Calculated properties

formula & symmetry & case & functional & remark & result & experiment \\
\hline
lacunar spinel GaS$_{8}$V$_{4}$ & F$\bar{4}$3m & - & vdW-DF2 & - & lattice constant a 10.007 Å & a = 9.661 Å (300 K, X-ray powder diffraction) \\
alpha-hexaboron monoxide & - & - & revPBE+D3 & - & lattice constant a 5.358 Å; lattice constant c 12.187 Å & a = 5.37, c = 12.31 Å (rhombohedral, hexagonal axes) \\
CrP4 & C2/c & - & r²SCAN+D4 & - & energy of formation -0.36 eV/atom & - \\
AgNbO3 & Pbcm & on the r2SCAN structure & r²SCANh & - & calculated band gap 2.90 eV & band gap 2.8 eV (polycrystal, UV-vis absorption) \\
gillespite I (BaFeO$_{10}$Si$_{4}$) & - & - & r²SCAN+D4 & - & elastic constant C33 96.3 GPa; elastic constant C44 20.1 GPa; elastic constant C66 46.4 GPa & - \\
rock-salt samarium monosulphide & Fm$\bar{3}$m & 4f electrons in the valence & DFT (r2SCAN) & - & spin moment of Sm 5.68 μB & - \\
B33 HfPt & Cmcm & - & r²SCAN+D3 & - & energy of formation -1.21 eV/atom & formation enthalpy -226 kJ/mol (experimental value quoted from Gachon et al.) \\
rock-salt NaBr & Fm-3m & - & BEEF-vdW & - & isotropic shear modulus 12.1 GPa; isotropic Young's modulus 30.1 GPa; isotropic Poisson's ratio 0.240; elastic constant C11 40.0 GPa; elastic constant C12 8.9 GPa; elastic constant C13 8.9 GPa & shear modulus 11.58 GPa (NaCl structure, polycrystal, 298 K, Voigt-Reuss-Hill average of single-crystal constants, from single-crystal elastic constants), Young's modulus 28 GPa (cubic, polycrystal, 293 K), Poisson's ratio 0.27 (single crystal, 300 K, isotropic average of handbook single-crystal elastic constants), C11 38.7 GPa (rock-salt, single crystal, 293 K), C12 9.7 GPa (rock-salt, single crystal, 293 K) \\
antifluorite potassium monoxide & - & - & BLYP & - & calculated least direct gap 2.12 eV & - \\
rubidium cobalt trifluoride & Pm$\bar{3}$m & - & optB88-vdW & - & energy of formation -2.41 eV/atom & - \\
Cu$_{6}$La$_{4}$MnS$_{10}$ & P$\bar{1}$ & - & revPBE+D3 & D3 may have made this false & spin moment of Mn 4.09 μB & - \\
zvyagintsevite (PbPd$_{3}$) & - & - & DFT (r2SCAN) & - & volume 16.9 Å³/atom & volume 16.16 Å³/atom (diffraction) \\